Calculations on S₃O₄Cl₄ [P1] with DFT-HSE06 yield a calculated energy gap of 3.59 eV. Calculations on Co₂PdF₆ [P3̄1m] with r2SCAN+U yield a mass density of 5.07 g/cc and an E_hull (compound itself excluded from the hull) of 18 meV atom⁻¹. Calculations on BaCaThO4 [Pmc21] with DFT-HSE06 yield a calculated energy gap of 4.76 eV. With DFT-PBE, we obtain for Zr₂Nb₇Ga [P4/mmm] a volume per atom of 18.8 Å3/atom. With DD-RSH-CAM with spin-orbit coupling, we obtain for Ga₄SeS₅ [P1] a calculated excess of the smallest direct bandgap over the fundamental bandgap at the DD-RSH-CAM level of 0.00 eV. Calculations on Bi₂CoFeO₆ [P2₁/c] with r2SCAN+U yield a volume per atom of 11.9 Å3/atom. With DFT-r2SCAN, we obtain for Li₂V₃O₇ [P1] a maximum local moment m_max of 0.79 μ_B, a net magnetization of 0.00 T and an energy of the lowest non-ferromagnetic order relative to the ferromagnetic state of -8 meV per magnetic atom. With DFT-PBE, we obtain for pre-perovskite lead titanate a volume per atom of 15.3 Å3/atom. In the lab, PbTiO3 (I4/m) shows a volume of 14.65 Å³/atom (293 K, diffraction). With DFT-PBE, we obtain for Li₅Cu₂O₄(O₂)₂ [Pm] a mass density of 3.04 g/cc, an E_hull (compound itself excluded from the hull) of 62 meV atom⁻¹, a cohesive energy per atom of 3.80 eV/atom and a DOS at EF of 0.23 per eV per atom. With r2SCAN+U, we obtain for Na₄FeOF₄ [P1̄] a mass density of 3.35 g/cc and an E_hull (compound itself excluded from the hull) of 65 meV atom⁻¹. Calculations on 2H-LiTaS₂ with DFT-r2SCAN yield a mass density of 6.65 g/cc, an E_hull (compound itself excluded from the hull) of 40 meV atom⁻¹ and a cohesive energy per atom of 5.27 eV/atom. Calculations on Sc3C2Cl [P-3m1] with DFT-r2SCAN yield a magnetic moment per atom of 0.00 μB/atom. With DFT-r2SCAN, we obtain for ScFe6Ga6 [Immm] a maximum local moment m_max of 2.90 μ_B, a net magnetization of 0.91 T, a magnitude of the spin polarisation P at the Fermi energy of 9 % and an energy of the lowest non-ferromagnetic order relative to the ferromagnetic state of 36.8 meV per magnetic atom. Calculations on MgNi₂H₃ [Cmce] with DFT-r2SCAN yield a q_Bader(H) of -0.42 e. Calculations on Ba₃Sn₂O₅(OH)₄ [C2] with r2SCAN+rVV10 yield a bulk elastic modulus of 109 GPa. With DFT-r2SCAN, we obtain for MnFeAs [Pnma] an E_form of -0.22 eV/atom. Calculations on CsSnBrCl2 [P4/mmm] with DFT-HSE06 yield a calculated energy gap of 0.81 eV. Measurements on CsSnBrCl2 (alloy, Pm-3m) find a band gap of 2.42 eV (diffuse reflectance). With DFT-r2SCAN, we obtain for Gd4N2Se3 [C2/m] a magnetic moment per atom of 0.00 μB/atom. With r2SCAN+U, we obtain for oxyvanite (trivanadium pentoxide) a mass density of 4.72 g/cc and a DOS at EF of 0.113 per eV per atom. As measured, V3O5 (Magnéli phase, P2/c) has a density of 4.76 g/cm³. With r2SCAN+rVV10, we obtain for NaLiPb₂F₆ [R3] a volume per atom of 13.6 Å3/atom. Calculations on MgZn₂MnTe₄ [I4̄2m] with r2SCAN+rVV10 yield a calculated energy gap of 1.84 eV. Calculations on NaBeAlP₂ [P2/m] with DFT-HSE06 yield a calculated min. direct gap of 2.24 eV, a mass density of 2.26 g/cc and an E_hull (compound itself excluded from the hull) of 2 meV atom⁻¹. With DFT-r2SCAN, we obtain for NaEuHf2O6 [Cmmm] a calculated energy gap of 0.00 eV. With r2SCAN+rVV10, we obtain for TlScSb₂O₈ [Imm2] a mass density of 6.98 g/cc and a cohesive energy per atom of 4.83 eV/atom. Calculations on SiH2Cl2 [Cmc21] with r2SCAN+D4 yield an E_form of -0.75 eV/atom. With r2SCAN+rVV10, we obtain for FeTa₄Te₄ [Ibam] a mass density of 9.09 g/cc, an E_hull (compound itself excluded from the hull) of -49 meV atom⁻¹, a cohesive energy per atom of 5.75 eV/atom and a DOS at EF of 0.25 per eV per atom. With DFT-HSE06, we obtain for zinc arsenide (Zn₃As₂) [P4̄m2] a volume per atom of 20.5 Å3/atom. Experiment gives Zn3As2 (Pn-3m) a volume of 19.61 Å³/atom (diffraction). Calculations on YMgPt [P6̄2m] with DFT-r2SCAN yield a volume per atom of 21.2 Å3/atom. Calculations on VTcI₆ [P4₂/m] with r2SCAN+rVV10 yield an E_form of -0.45 eV/atom. Calculations on thallium(I) nitrate (TlNO₃) [P3₁] with evGW0 from r2SCAN yield a minimum vertical QP gap in eigenvalue-only self-consistent GW with fixed W (evGW0) of 6.39 eV. With DFT-PBE, we obtain for palladium oxide (PdO) [P4₂/m] a mass density of 8.43 g/cc, an E_hull (compound itself excluded from the hull) of 61 meV atom⁻¹, a cohesive energy per atom of 3.81 eV/atom and a DOS at EF of 0.23 per eV per atom. In the lab, PdO (P42/mmc) shows a density of 8.31 g/cm³ and a cohesive energy of 741 kJ/mol (heats of formation). Calculations on NaCaSb [F4̄3m] (start: r²SCAN) with G₀W₀@r2SCAN yield a minimum direct gap from r²SCAN-based G₀W₀ of 2.97 eV and an offset of the smallest direct gap above the band gap in G0W0 starting from r2SCAN of 0.24 eV.